NiSi4Ti3 in Pm was studied in PBEsol, where its atomic volume equals 14 A^3/atom.

Within SevenNet-l3i5 (machine-learned potential), ilmenite-type LiTaO3 in R-3 is found to have an atomic volume of 12 A^3/atom. As measured, LiTaO3 (R3c) has a volume of 10.57 Å³/atom (293 K, diffraction).

Within MACE-MPA-0 (machine-learned potential), orthorhombic GeN2Zn ((001) in-plane biaxial strain of +2%) is found to have an atomic volume of 12 A^3/atom. Experimentally, unstrained GeN2Zn (Pna21) has a volume of 11.40 Å³/atom (diffraction).

AlCl3 in R-3c was studied in MACE-MPA-0 (machine-learned potential), where its atomic volume equals 21 A^3/atom. Experiment gives AlCl3 (C2/m) a volume of 22.09 Å³/atom (diffraction).

Cd3SSeTe in Imm2 (+2% biaxial strain in the (001) plane) was studied in PBE, where its atomic volume equals 31 A^3/atom.

MoS4Se2W2 in P3m1 (under uniaxial strain of +2% in the [0001] direction) was studied in GFN1-xTB (tight binding), where its atomic volume equals 18 A^3/atom.

Within PBEsol, BaCuFTe in P4/nmm is found to have an atomic volume of 22 A^3/atom.

Within PET-OMat-S (machine-learned potential), Ag3Si2Zn3 in Pmm2 (remark: doubtful: it relaxed to a cell whose proportions differ from the given one's by over 8%) is found to have an atomic volume of 16 A^3/atom.

Within optB88-vdW, As2Cl2InTa in Pm ((001) in-plane biaxial strain of +1.6%) is found to have an atomic volume of 27 A^3/atom.

Within PBE+U, Li6Mn2O7 in C2/m is found to have an atomic volume of 9 A^3/atom.

Al2NP in P3m1 was studied in r2SCAN, where its atomic volume equals 15 A^3/atom.

PtTe in R-3m was studied in r²SCAN+D3(BJ), where its atomic volume equals 23 A^3/atom. In experiments on it, the volume is 22.65 Å³/atom (diffraction).